crystal; space group; case; functional; remark; volume [Å³/atom]; expt.
KHBr₂; R-3m, rhombohedral; -; HSE; -; 37.4; -
HfZnO₃; R3c, rhombohedral; -; r²SCAN; -; 11.6; -
TaBiSr₂O₆; Fm-3m, cubic; -; HSE; -; 15.4; -
ScV2; P6/mmm; +3% biaxial strain in the (0001) plane; optPBE-vdW; -; 17.2; -
CaPbSeS; P4mm; -; SevenNet-0 (machine-learned potential); -; 26.9; -
Y6CoBiSb; P-6; +2% biaxial strain in the (10-10) plane; r²SCAN; -; 28.0; -
SnBa₆O₈; Fm-3m, cubic; -; HSE; -; 20.7; -
FeSi2; Cmce; -; r2SCAN+rVV10; -; 12.2; volume 12.54 Å³/atom (diffraction)
ordered In₀.₅Al₀.₅BN₂; P3m1, trigonal; -; vdW-DF; -; 9.7; -
WAl5; R32; -1% biaxial strain in the (10-10) plane; r²SCAN; -; 14.9; -
C₂₀H₁₄N₂O₈; P-1, triclinic; at 2 GPa; SevenNet-l3i5+D3(BJ) (machine-learned potential); doubtful: it relaxed to a cell whose proportions differ from the given one's by over 8%; 8.4; C20H14N2O8 (P-1) at ambient pressure: volume 9.84 Å³/atom (296 K, diffraction)
PbCdMg₂SeTe₃; Pm, monoclinic; -; AM05; -; 33.7; -
chalcopyrite MgGeP₂; -; (001) plane strained biaxially by +3%; r²SCAN; -; 22.3; -
Sn₂LiCl₅; P1, triclinic; (001) plane strained biaxially by +3%; GGA-PBEsol; -; 27.9; -
3R-TaS₂; -; (0001) plane strained biaxially by -0.5%; rev-vdW-DF2; -; 19.1; unstrained TaS2 (Fmm2): volume 35.06 Å³/atom (diffraction)
Ag3Ge; Pm-3m; -; HSE; -; 17.6; -